compound	space group	case	functional	remark	result	measured
NiAgS2	P6_3/mmc, no. 194	+2.25% biaxial strain in the (0001) plane	rMS-RPBEl	-	reflectance at 589 nm 51.75 %; refractive index n (λ = 589 nm) 3.170; k (589 nm) 2.982; refractive index n (λ = 193 nm) 1.273; k (193 nm) 0.980	-
Fe2InSi	P4/mmm	spins ferromagnetic	vdW-DF-cx	-	net magnetic moment μ 0.32 μ_B/atom	-
Pt6AlIn	I4/mmm	-	WC	-	average DOS within approximately ±0.4 eV of the Fermi level 0.639 states/eV per atom	-
Ag7Al	Pmmm	-	LAK	-	mean atomic volume 18.8 Å3/atom	-
InAlGa2Cu4Pd4Ti4	I-42m, no. 121	on the lattice of Zr4Pd4Cu4Ga2AlIn	SOGGA11	-	average DOS within approximately ±0.4 eV of the Fermi level 0.580 states/eV per atom	-
C14H4I6N4	P-1, no. 2	-	DD-RSH-CAM	-	theoretical direct band gap 3.473 eV	-
BiMgTlI6	P312, no. 149	-	optB88-vdW	-	mean atomic volume 41.9 Å3/atom	-
W4Se5S3	Cm, no. 8	+1.5% uniaxial strain along [010]	GFN1-xTB (tight binding)	-	theoretical energy band gap 1.83 eV	-
Ag4Co3IrTe8	R-3m	-2% biaxial strain in the (0001) plane	r2SCAN	-	mean atomic volume 24.9 Å3/atom	-
CoTi7	Pm-3, no. 200	-	mBEEF	-	average DOS within approximately ±0.2 eV of the Fermi level 1.806 states/eV per atom	-
C38H22	P2_1/c, no. 14	-	MS1	-	theoretical energy band gap 1.53 eV	-
As2Ga2S3Te3	R3m, no. 160	-1% biaxial strain in the (0001) plane	r2SCAN+rVV10	-	mean atomic volume 23.1 Å3/atom	-
Cd2B2SiO7	P-421m	-	SevenNet-0 (machine-learned potential)	-	minimum optical phonon frequency ω_min at the Γ point (imaginary modes negative) 63.14 cm⁻¹	-
CuAuAs2O2Se2	P-4m2, no. 115	-	MACE-MPA-0 (machine-learned potential)	-	minimum optical phonon frequency ω_min at the Γ point (imaginary modes negative) -233.9 cm⁻¹	-
1T-TaTe2	P-3m1	-	rev-vdW-DF2	-	mean atomic volume 26.8 Å3/atom	TaTe2 (C2/m): volume = 26.32 Å³/atom (diffraction)
HfAg2Rb2S4	C222, no. 21	-	revTPSS	-	orientationally averaged effective hole mass (harmonic average) 0.859 m_0	-
WO3 (tungstia)	P4/nmm, no. 129	-	PBEsol	-	mean atomic volume 13.8 Å3/atom	volume = 13.83 Å³/atom (diffraction)
C6Br4O6Ru2	C2/m, no. 12	at 8 GPa	evGW0@r2SCAN	-	theoretical direct band gap 4.585 eV	-
VPd5Si	P4/mmm	on the lattice of TiPd5Si	r2SCAN+D3(BJ)-ATM	-	average DOS within approximately ±0.2 eV of the Fermi level 0.322 states/eV per atom; spin polarisation in the vicinity of the Fermi level 55.78 %; maximum spin magnetic moment on a single atom 1.753 Bohr magnetons	-
InAlGaPdIr2Ta3	Pm, no. 6	+1.5% uniaxial strain along [001]	PBEsol	-	mean atomic volume 16.0 Å3/atom	-
InCsSe2	C2/c, no. 15	-	DD-r2SCANH	-	theoretical direct band gap 3.772 eV	-
Ir6HfGe6	P6/mmm, no. 191	-	LDA	doubtful: it includes the strain energy of another functional's geometry	E_form -0.25 eV atom⁻¹	-
Ti2CrAg	P4/mmm	-	WC	doubtful: it includes the strain energy of another functional's geometry	E_form -0.04 eV atom⁻¹	-
Tl4MoS4	P-43m	-	PBEsol	-	E_form -0.27 eV atom⁻¹	-
Zr2Zn3Al3	Pmmm	+0.75% biaxial strain in the (100) plane	PET-MAD-S 1.6 (machine-learned potential)	-	total energy per atom referenced to zero strain 0.979 meV/atom; mean biaxial stress (tension positive) 1.211 GPa	-
Co2Pd4Ni3	C2/m	-	EAM (force field)	without LO-TO splitting	highest optical phonon frequency at Γ 248 cm⁻¹	-
Ag3CuBa2O4	C2/m, no. 12	+2.4% biaxial strain in the (001) plane	CHGNet 0.3.0 (machine-learned potential)	-	total energy per atom referenced to zero strain 3.762 meV/atom; mean biaxial stress (tension positive) 1.440 GPa	-
ZrSi3S8	P2/m, no. 10	-	r2SCAN+D3(BJ)	-	mean atomic volume 19.3 Å3/atom	-
FeHfScGe2	C2/m, no. 12	-	r2SCAN+rVV10	-	E_form -0.59 eV atom⁻¹	-
Sc2S	P6_3mc, no. 186	at 3 GPa	MS0	-	average DOS within approximately ±0.2 eV of the Fermi level 0.868 states/eV per atom	-
Cu2AgI4	P-42m, no. 111	at 1 GPa	PBEsol+D3(BJ)	-	average DOS within approximately ±0.2 eV of the Fermi level 0.735 states/eV per atom	-
HgAg2SiS3Te	Cm, no. 8	-	PBEsol	-	theoretical direct band gap 0.361 eV	-